Q: What does SCAN give for PbWS₂Se₂ (space group P3̄m1) (on the lattice of SnWS2Se2)?
A: The calculated band gap is 0.00 eV.

Q: What does rev-vdW-DF2 give for 2H-tungsten telluride (space group P6₃/mmc) (+0.75% uniaxial strain along [11-20])?
A: The reflectance at 589 nm is 47.29 %, the refractive index at 589 nm is 4.762, the extinction coefficient at 589 nm is 1.714, the refractive index at 193 nm is 1.637 and the extinction coefficient at 193 nm is 2.061.

Q: What does DFT (r2SCAN) give for NaAgZnSnS4 (space group I-4) (+2% biaxial strain in the (100) plane)?
A: The volume is 23.8 Å³/atom.

Q: What does hybrid DFT (HSE06) give for K2AuGaF6 (space group C2/m) (remark: doubtful)?
A: The hole mass (harmonic mean over directions) is 8.709 m_e.

Task: estimate the DFT-PBEsol result for Al₄ZrTi₂O₁₂ (aluminum zirconium titanium oxide) (space group R3̄).
Answer: volume 9.8 Å³/atom

Task: estimate the r²SCAN+rVV10 result for NbMoTe₄ (niobium molybdenum telluride) (space group Amm2) (-0.8% uniaxial strain along [100]).
Answer: lattice constant a 3.627 Å, lattice constant b 13.94 Å, lattice constant c 6.267 Å, density 7.330 g/cm³, mean distance to the nearest neighbour 2.739 Å and shortest distance from Nb to its first shell of neighbours 2.776 Å

Task: estimate the HSE06+BSE result for antipolar orthorhombic hafnium dioxide (+1% uniaxial strain along [100]).
Answer: refractive index at 589 nm with excitons 2.226
As measured, unstrained HfO2 (phase not stated) has a refractive index of 2.122 (at 589 nm).

Task: estimate the DFT-PBEsol result for the Mn-Nb-Cr-Ru compound Mn₂Nb₂Cr₃Ru (space group Pmmm) (remark: doubtful).
Answer: density 8.644 g/cm³, mean distance to the nearest neighbour 2.553 Å, lattice constant a 3.020 Å, lattice constant b 4.193 Å, lattice constant c 8.384 Å and mean distance from the Nb site to its 14 nearest neighbours 2.755 Å

Task: estimate the SevenNet-l3i5 (machine-learned potential) result for Ba2CoWO6 (space group Fm-3m).
Answer: volume 14.0 Å³/atom
Measurements on it find a volume of 13.30 Å³/atom (diffraction).

Task: estimate the DFT (LDA) result for the Co-Pd compound CoPd₂ (space group Immm).
Answer: orbital moment of the most magnetic element 0.101 μB

Q: What does DFT (r2SCAN) give for Ta5Ti3 (space group P4/mmm)?
A: The density is 12.30 g/cm³, the mean distance to the nearest neighbour is 2.828 Å, the lattice constant a is 3.313 Å, the lattice constant c is 12.90 Å and the mean distance from the Ti site to its 8 nearest neighbours is 2.855 Å.

Task: estimate the DFT (r2SCAN) result for the Hf-Ni-Pt compound Hf₆NiPt (space group Pm3̄) (on the lattice of Nb6NiPt).
Answer: mean distance to the nearest neighbour 2.607 Å and mean distance from the Hf site to its 14 nearest neighbours 2.978 Å

Task: estimate the DFT-PBEsol result for Gd₂CoAl₄Si₂ (gadolinium cobalt aluminum silicide) (space group I4/mmm).
Answer: formation energy -0.66 eV/atom

Task: estimate the DFT (r2SCAN) result for Cd₂GeSe₄ (space group I4̄2m).
Answer: formation energy -0.56 eV/atom

Q: What does DFT-PBEsol give for YCu₂Si₂ (yttrium copper silicide) (space group I4/mmm) (at 16 GPa)?
A: The reflectance at 589 nm is 51.64 %, the refractive index at 589 nm is 3.210, the extinction coefficient at 589 nm is 2.971, the refractive index at 193 nm is 1.615 and the extinction coefficient at 193 nm is 2.351.

Q: What does HSE06+D3(BJ) give for Al₆Se₅S (space group P3m1)?
A: The calculated band gap is 1.93 eV.

Q: What does PET-OMat-S (machine-learned potential) give for Y₃SiC (space group Pm3̄m)?
A: The shear modulus (Hill average) is 65.35 GPa, the Young's modulus (Hill average) is 155.6 GPa, the elastic constant C11 is 194.3 GPa, the elastic constant C12 is 28.41 GPa, the elastic constant C44 is 55.68 GPa and the Poisson's ratio (Hill average) is 0.190.

Q: What does r²SCAN+rVV10 give for CsLaSn2O6 (space group P4/mmm) (-1% uniaxial strain along [001])?
A: The calculated band gap is 1.72 eV.

Q: What does DFT (r2SCAN) give for In2Al5P6As (space group R3m) (-0.75% biaxial strain in the (11-20) plane)?
A: The volume is 22.0 Å³/atom.

Q: What does hybrid DFT (HSE06) give for U₂N₂Te (space group I4/mmm) (+1.8% shear strain between [100] and [001])?
A: The largest spin moment on one atom is 1.536 μB.

Q: What does DFT-PBEsol give for In2SnBr2I4 (space group C2/m)?
A: The volume is 35.7 Å³/atom.

Q: What does r²SCAN+D3(BJ) give for C₆H₈Cl₆Cu₂N₄ (space group P1̄) (-2.4% biaxial strain in the (001) plane, other dimensions held) (remark: not the ground state)?
A: The net magnetic moment is 0.08 μB/atom.

Q: What does DFT (r2SCAN) give for FePt3Ni2 (space group P1) (P1 order)?
A: The calculated band gap is 0.00 eV.

Task: estimate the DFT-PBEsol result for SrPbSSe (space group R3m).
Answer: elastic constant C13 40.30 GPa, elastic constant C33 80.03 GPa, elastic constant C44 43.17 GPa, Poisson's ratio (Hill average) 0.264, longitudinal speed of sound in a polycrystal 3.892 km/s and transverse speed of sound in a polycrystal 2.203 km/s